How well do first-principles methods describe TbCuSb2 (P4/nmm)?

### Lattice constant a
| source | value | notes |
|---|---|---|
| GGA-PBEsol | 4.281 Å | calculated |
| experiment | 4.253 Å | diffraction |

### Volume
| source | value | notes |
|---|---|---|
| MACE-MPA-0 (machine-learned potential) | 23.13 Å³/atom | calculated |
| r²SCAN | 22.86 Å³/atom | calculated |
| GGA-PBEsol | 21.83 Å³/atom | calculated |
| experiment | 22.33 Å³/atom | diffraction |

### Lattice constant c
| source | value | notes |
|---|---|---|
| GGA-PBEsol | 9.53 Å | calculated |
| experiment | 9.879 Å | diffraction |